Calculated properties

| Compound | Symmetry | Case | experiment | Theory | Remark | Result |
|---|---|---|---|---|---|---|
| PbSiGe$_2$ | P3m1 | V$_\text{Pb}$ (q = 0) center (next to 4 Ge), 32-atom cell | - | r2SCAN | - | mean outward shift of the defect site's first shell of neighbours -0.613 Å; largest shift of a host atom 0.783 Å |
| ordered Sn$_{0.5}$Ge$_{0.5}$N(010) surface | Ima2 | 7.7 Å film | - | HSE06@PBE | - | ionization energy 5.05 eV |
| PdNiGe$_2$(010) surface | Pmn2$_1$ | 16.7 Å film | - | PBEsol | - | mean distance to the nearest neighbour 2.406 Å; distance between the film's outermost nuclei 15.69 Å; shortest distance between two atoms 2.352 Å |
| indium oxide | C2/m | - | In2O3 (R-3c): volume = 12.61 Å³/atom (diffraction) | SevenNet-0 (machine-learned potential) | - | volume 12.8 Å³/atom |
| FeSi-type RuGe(001) surface | - | 9.7 Å film | - | PBE | - | work function 4.56 eV |
| AlAsGa2InP3 | #6 | - | - | LDA | - | calculated band gap 0.96 eV |
| SrInAl2Sb | P3m1 | (11-20) surface, 9.0 Å film | - | PBEsol | doubtful | density of states within about 0.2 eV of the Fermi level 0.315 states/eV per atom |
| rock-salt InN | Fm-3m | (001) surface, 13.9 Å film | - | MS2 | doubtful: it includes the strain energy of another functional's geometry | surface energy 0.98 J/m2 |
| InGaAlSb$_3$ | Cm | Sb$_\text{i}$ (q = 0) center, 36-atom cell | - | PBEsol | doubtful | net spin moment of the cell 0.208 μB; largest spin moment on one atom 0.021 μB |
| TiMoN2 | P-6m2 | (11-20) surface, 7.1 Å film | - | PBEsol | - | mean distance to the nearest neighbour 2.055 Å; distance between the film's outermost nuclei 5.602 Å; shortest distance between two atoms 1.968 Å |
| Cd$_3$Se$_2$Te(11$\bar{2}$0) surface | P3m1 | 4.4 Å film | - | PBE | doubtful: it includes the strain energy of another functional's geometry | surface energy 0.25 J/m2 |
| nickel bromide | R$\bar{3}$m | 2D form, 3 layers | - | LDA | - | ionization energy 5.97 eV |
| yttrium orthoaluminate | R32 | Y$_\text{Al}$ (q = 0) center, 40-atom cell, from the pure elements | - | r2SCAN | doubtful: it includes the strain energy of another functional's geometry | formation energy -1.52 eV |
| Si2GeC | P-4m2 | - | - | PET-OMat-S (machine-learned potential) | doubtful: the cell and its end members may not have kept one structure | energy of mixing from SiGe and SiC in the F-43m structure 405.1 meV/atom |
| LiLaVO$_4$(100) surface | P4/nmm | 5.7 Å film | - | PBE | - | net magnetic moment 0.08 μB/atom |
| BaZrPI | R3m | - | - | PBEsol | - | volume 28.1 Å³/atom |